formula	symmetry	system	functional	calculated E_gap [eV]	experimental value
Li3Au4	Immm, orthorhombic	-	v2-sregTM	0.00	-
ZrMgK2Se2S2	P2/m, monoclinic	-	GW (G0W0 from r²SCAN)	2.38	-
monoclinic cesium tin chloride	P21/c, monoclinic	(001) slab, slab thickness = 15.3 Å	HSE06 hybrid DFT	3.55	CsSnCl3 (P21/c): optical gap 3.33 eV (at room temperature, by UV-visible absorption spectroscopy, on a powder)
AgRbCsP	Ama2, orthorhombic	-	HSE06 hybrid DFT	1.78	-
HfZr2MoC4	R3m	-	HSE06 hybrid DFT	0.00	-
RuZnO4	P2/c	(001) surface, 10.0 Å film	GGA-PBEsol	0.00	-
AlCuCo	P21/m, monoclinic	(100) slab, slab thickness = 3.8 Å	GGA-PBEsol	0.00	-
Cu3Si	P63/mmc	(0001) surface, 6.1 Å film	BEEF-vdW	0.00	-
NiSc2Mg	P4/mmm, tetragonal	(110) slab, slab thickness = 6.8 Å	HSE12s	0.00	-
Rb2PoCl6	I4/m, tetragonal	(101) slab, slab thickness = 11.9 Å	GGA-PBEsol	3.28	-
ScSmSi	I4/mmm, tetragonal	(001) slab, slab thickness = 7.8 Å	GGA-PBEsol	0.00	-
Au3SbBi2	-	slab model of the (100) surface, thickness ≈ 14 Å, indexed as {11-20} in the underlying hexagonal cell, Pb substituted for the outermost Bi	HISS	0.00	-